First-principles data

Q: What does r²SCAN give for α-GeTe [R3m] (remark: without LO-TO splitting)?
A: The top optical phonon is 158 cm-1.
In the lab, it shows a highest zone-centre phonon of 122 cm⁻¹ (rhombohedral, A1 mode, Raman).

Q: What does HSE give for Ag2SrSe2 [P-3m1] (in the SrAg2S2 lattice) (remark: without LO-TO splitting)?
A: The top optical phonon is 184 cm-1.

Task: estimate the HSE result for Ti4BN3 [Pm-3m] (remark: without LO-TO splitting).
Answer: top optical phonon 687 cm-1

Q: What does PET-MAD-S 1.6+D3(BJ) (machine-learned potential) give for Ga3Al4N7 [R3m] (remark: without LO-TO splitting)?
A: The top optical phonon is 827 cm-1.

Q: What does PET-OMAD-S (machine-learned potential) give for ordered ZnSe0.125Te0.875 [P3m1] (remark: without LO-TO splitting)?
A: The top optical phonon is 217 cm-1.

Q: What does r²SCAN give for MnFr2I2Cl4 [I4/mmm] ((001) biaxial strain, ε_∥ = +1%, ε_⊥ = 0) (remark: without LO-TO splitting)?
A: The top optical phonon is 340 cm-1.

Task: estimate the HSE result for CoMnSrP2 [I-4m2] (remark: without LO-TO splitting).
Answer: top optical phonon 441 cm-1

Q: What does SevenNet-0 (machine-learned potential) give for BiK2O3F [I4mm] (remark: without LO-TO splitting)?
A: The top optical phonon is 538 cm-1.

Task: estimate the GGA-PBEsol result for Sn3SbO4F3 [R3] (remark: without LO-TO splitting).
Answer: top optical phonon 730 cm-1

Task: estimate the r²SCAN result for CaSb2HfO6 [R3] (remark: doubtful; without LO-TO splitting).
Answer: top optical phonon 734 cm-1

Q: What does GGA-PBEsol give for Pd5Li [Cmmm] (remark: without LO-TO splitting)?
A: The top optical phonon is 375 cm-1.

Q: What does HSE give for La2Ge2Se [R-3m] (remark: without LO-TO splitting)?
A: The top optical phonon is 179 cm-1.

Task: estimate the r²SCAN result for Bi2Te2O7 [C2/m] (+1% [100] uniaxial strain) (remark: without LO-TO splitting).
Answer: top optical phonon 712 cm-1

Q: What does r²SCAN give for YLaK2O4 [P2/m] ([010], [001] shear strain component = +1.12%) (remark: without LO-TO splitting)?
A: The top optical phonon is 487 cm-1.

Q: What does MACE-MPA-0 (machine-learned potential) give for CuCaN [P42/mmc] (remark: without LO-TO splitting)?
A: The top optical phonon is 651 cm-1.

Task: estimate the HSE result for AlCdSiN3 [P21] (under biaxial strain of -1.5% in the (100) plane) (remark: without LO-TO splitting).
Answer: top optical phonon 936 cm-1

Q: What does GGA-PBEsol give for TaAs [I41md] (+1.5% uniaxial strain along [001]) (remark: without LO-TO splitting)?
A: The top optical phonon is 257 cm-1.
Experiment gives unstrained TaAs (non-centrosymmetric body-centred tetragonal, I41md) a highest zone-centre phonon of 260.9 cm⁻¹ (single crystal, 300 K, polarized Raman scattering).

Q: What does PET-OMat-S (machine-learned potential) give for Hf3P4 [I-43d] (remark: without LO-TO splitting)?
A: The top optical phonon is 320 cm-1.

Task: estimate the HSE result for TiP-type MoC (under 8 GPa pressure) (remark: without LO-TO splitting).
Answer: top optical phonon 749 cm-1

Task: estimate the r²SCAN result for ordered Hg0.5Cd0.5SnSe2 [C2/m] (remark: without LO-TO splitting).
Answer: top optical phonon 173 cm-1

Task: estimate the r²SCAN result for Sn [Cmcm] (remark: without LO-TO splitting).
Answer: top optical phonon 205 cm-1
In experiments on Sn (beta-Sn, body-centred tetragonal, I41/amd), the highest zone-centre phonon is 125.1 cm⁻¹ (300 K, Raman scattering).

Task: estimate the MACE-MPA-0 (machine-learned potential) result for Al2InZr [I-4m2] (remark: without LO-TO splitting).
Answer: top optical phonon 306 cm-1

Task: estimate the HSE06+D3 result for alpha-As2Te3 [C2/m] (-1% biaxial strain in the (001) plane) (remark: without LO-TO splitting).
Answer: top optical phonon 215 cm-1
When unstrained As2Te3 (alpha, monoclinic, C2/m) is measured, the highest zone-centre phonon is 200 cm⁻¹ (powder, 300 K, Raman spectroscopy).

Q: What does PET-OMat-S (machine-learned potential) give for L10 AuCu [P4/mmm] (+2% uniaxial strain along [110]) (remark: without LO-TO splitting)?
A: The top optical phonon is 186 cm-1.